First-principles data

- hexagonal Gd2O3 (P-3m1), -3% uniaxial strain along [1-100]: PBEsol net spin moment 2.80 Bohr magnetons per atom
- Ba2ZrPbO6 (Fm-3m, No. 225), -0.75% biaxial strain in the (111) plane: r2SCAN E_strain 1.650 meV per atom, ⟨σ∥⟩ (tension positive) -2.062 GPa
- TaSiC2 (P6_3mc, No. 186): AM05 (remark: doubtful: it includes the strain energy of another functional's geometry) heat of formation 0.13 eV atom⁻¹
- BaPbO3 (Imma), +1% uniaxial strain along [100], other dimensions held: PBEsol lowest zone-centre optic mode frequency (negative when imaginary) 50.10 cm⁻¹
- HfZr2TiO8 (I-4, No. 82): WC (remark: doubtful) conduction-band effective mass 2.75 m_0
- Mg2CdZnO4 (P3m1), +1% biaxial strain in the (11-20) plane: PET-OMat-S (machine-learned potential) E_strain 1.385 meV per atom, ⟨σ∥⟩ (tension positive) 1.687 GPa
- ReFe3N (Pm-3m, No. 221): WC mean density of states in a window of roughly ±0.2 eV centred on EF 1.393 states/eV per atom, spin polarization near the Fermi level 48.17 %, maximum atom-resolved spin moment 1.368 μB
- cubic TiS2: LDA cell volume per atom 17.8 A^3/atom [experiment: TiS2 (C2/m): volume 39.12 Å³/atom (diffraction)]
- CuCrTe2 (P-3m1, No. 164): AM05 calculated energy gap 0.00 eV
- ZnGeN2 (R-3m, No. 166), +1% biaxial strain in the (10-10) plane: PBEsol lowest zone-centre optic mode frequency (negative when imaginary) 57.53 cm⁻¹
- SrAuNiSn2 (P4/nmm, No. 129): PBE lattice parameter a 4.674 angstrom, lattice parameter c 10.55 angstrom
- CdNiTe2 (Cm): SCAN (remark: doubtful: it includes the strain energy of another functional's geometry) heat of formation -0.13 eV atom⁻¹